Calculated properties

When germanium(II) sulfide (GeS) [Imma] (at 3 GPa) is calculated with PBEsol+D3(BJ)+SOC, the calculated band gap is 0.00 eV. Experimentally, GeS (orthorhombic layered, Pnma) at ambient pressure has a band gap of 1.69 eV (80 K, optical absorption).

We ran HSE06+D3 on C2H8CdI2N4O2 [P21/c] and found that its calculated band gap is 4.06 eV.

When ordered In0.25Al0.75P [Amm2] (+2% biaxial strain in the (100) plane) is calculated with GW (G₀W₀@LDA), the calculated band gap is 1.92 eV.

When Sc4AuCu2Zn [R-3m] is calculated with PBEsol, the calculated band gap is 0.00 eV.

We ran HSE06 on MoZrVTe6 [Cm] and found that its calculated band gap is 0.00 eV.

We ran HSE06 on Zn4HgCdS6 [P3m1] and found that its calculated band gap is 1.78 eV.

When TiSc2SrO6 [P4/mmm] is calculated with HSE06, the calculated band gap is 0.92 eV.

When C2I6Se [P2_1/m] (at 3 GPa) is calculated with rev-vdW-DF2 (remark: doubtful: the gap is so narrow that the bands may be crossed or inverted), the calculated band gap is 0.12 eV.